First-principles data

Zr2MoS6 (C2/m) by r2SCAN+rVV10 → volume per atom 21.6 A^3/atom
AlIn3N4 (Pm-3m) by HSE06 hybrid DFT → volume per atom 11.6 A^3/atom
γ-Si3N4 (Fd-3m), +3% biaxial strain in the (111) plane by r2SCAN meta-GGA → volume per atom 8.7 A^3/atom [experimental value: unstrained Si3N4 (P63/m): volume = 10.39 Å³/atom (200 K, diffraction)]
C2GeSi (P-4m2), (001) biaxial strain, ε = -1.2% by PET-OMAD-S (machine-learned potential) → volume per atom 10.9 A^3/atom
Zr2Pt2GeSn (R3m) by SevenNet-0 (machine-learned potential) → volume per atom 21.1 A^3/atom
HfTa2W5 (Pmm2) by r2SCAN+SOC → volume per atom 17.2 A^3/atom
MgPt2Ta (P4/mmm) by r2SCAN meta-GGA → volume per atom 15.8 A^3/atom
AuMg6Zn (I4/mmm) by mBEEF → volume per atom 19.8 A^3/atom
Ag3In2Zn (P4/mmm) by DFT (PBEsol) → volume per atom 18.2 A^3/atom
Al2SeS (P3m1) by r2SCAN+D3(BJ) → volume per atom 23.3 A^3/atom
Be2CdPbSe4 (I-4) by DFT (PBEsol) → volume per atom 23.3 A^3/atom
InMg3N3 (P4/mmm) by DFT (PBEsol) → volume per atom 12.5 A^3/atom
Al2BaSe2Te2 (Cccm), under uniaxial strain of +1% in the [100] direction by r2SCAN meta-GGA → volume per atom 33.2 A^3/atom
MoW4 (Fmmm), under uniaxial strain of +1.6% in the [010] direction by r2SCAN meta-GGA → volume per atom 16.0 A^3/atom
AlAsGa4P4 (R3m) by DFT (PBEsol) → volume per atom 20.7 A^3/atom
Br4HgNa2 (Cmmm) by r2SCAN meta-GGA → volume per atom 29.6 A^3/atom